Computed values

Formula; Symmetry; Case; Theory; Remark; Work function [eV]; measured
L12 HfRh3(111) surface; -; thickness t = 4.5 Å; optB86b-vdW; -; 4.77; -
CoFe(010) surface; Cmmm, #65; thickness t = 6.0 Å; PW91; -; 3.95; -
rock-salt ZnO; Fm-3m; (110) surface, 9.2 Å film; DFT-PBE; -; 5.23; ZnO (wurtzite, P63mc): work function = 4.5 eV (nominal, varies with doping and surface)
LaIn3(111) surface; Pm-3m, #221; thickness t = 5.5 Å; vdW-DF-C09; -; 3.28; -
ordered In0.5Ga0.5Bi(001) surface; P4_2/nmc, #137; thickness t = 19.7 Å; PW91; -; 4.23; -
HfZrNbN3; P3m1; (11-20) surface, 9.6 Å film; DFT-PBE; -; 3.21; -
YMnAs2; P4/nmm; (100) surface, 7.7 Å film; RPBE; -; 3.45; -
ScSbSe2Te; R3m, #160; sheet, 3-layer slab; DFT-r2SCAN; doubtful; 5.90; -
In2CO(11-20) surface; P-6m2, #187; thickness t = 7.7 Å; DFT (LDA); -; 5.01; -
LaCu2Sn2(100) surface; P4/nmm, #129; thickness t = 9.0 Å; DFT (LDA); -; 4.32; -
hexagonal MoSi2(0001) surface; -; thickness t = 4.4 Å; revPBE; -; 4.07; MoSi2 (I4/mmm): work function = 4.73 eV
Pd2Au3Ag(100) surface; C2/m, #12; thickness t = 9.3 Å; DFT-r2SCAN; doubtful; 5.06; -
ThCo2Sn2(100) surface; P4/nmm, #129; thickness t = 8.8 Å; DFT-PBEsol; -; 4.22; -
PdNiInSb(100) surface; Pmn2_1, #31; thickness t = 7.3 Å; optB88-vdW; -; 4.46; -
MoNbAs2(10-10) surface; P-3m1, #164; thickness t = 8.6 Å; DFT-PBEsol; -; 4.59; -
C; -; sheet, at an in-plane biaxial strain of +1.5%; DFT-PBEsol; doubtful; 4.44; -
PtNiSi2(110) surface; Pmc2_1, #26; thickness t = 9.0 Å; DFT-PBE; -; 4.79; -
ordered YCI0.25Br0.75; -; sheet; DFT-PBE; doubtful; 4.40; -
Au3AgIn(11-20) surface; P3m1, #156; thickness t = 4.6 Å; DFT-PBE; -; 4.72; -
Lu(11-20) surface; P6_3/mmc, #194; thickness t = 8.8 Å; DFT-PBE; -; 3.10; Lu (P63/mmc): work function = 3.3 eV (experimental value quoted from Michaelson's 1977 compilation)
NiCu2(001) surface; I4/mmm, #139; thickness t = 10.6 Å; PW91; -; 4.48; -
ordered Ta0.5Nb0.5Se4(100) surface; P422, #89; thickness t = 18.0 Å; DFT-PBE; -; 5.26; -
Sb2Se3; -; As_Se (site 2 of 3) in a sheet, doped with 8.33% arsenic; DFT-PBEsol; doubtful; 5.00; -
CaC2-type LaC2(001) surface; -; thickness t = 9.8 Å; DFT-PBEsol; -; 4.21; -
cubic TiC(110) surface; -; thickness t = 6.1 Å; vdW-DF; -; 3.49; work function = 3.7 eV ((110) face)
HfTiGe2Si2; F222; (110) surface, 10.9 Å film; DFT-PBE; -; 3.96; -
LaCoSi(100) surface; P4/nmm, #129; thickness t = 6.1 Å; DFT-PBE; -; 2.91; LaCoSi (P4/nmm): work function = 2.7 eV
RuRhAl2; -; (110) film, about 10 Å thick, with Ti for the outermost Al; DFT-PBEsol; -; 4.83; -
RuIr(11-20) surface; R-3m, #166; thickness t = 9.5 Å; DFT-PBEsol; -; 4.89; -
NbW(010) surface; Cmmm, #65; thickness t = 13.5 Å; DFT-PBE; -; 4.58; -
ZrMoS4; Pmmn, #59; sheet, 2-layer slab; PBE+D3(BJ); -; 6.14; -
hexagonal ReB2; P63/mmc; (10-10) surface, 7.5 Å film; DFT-PBEsol; -; 4.95; -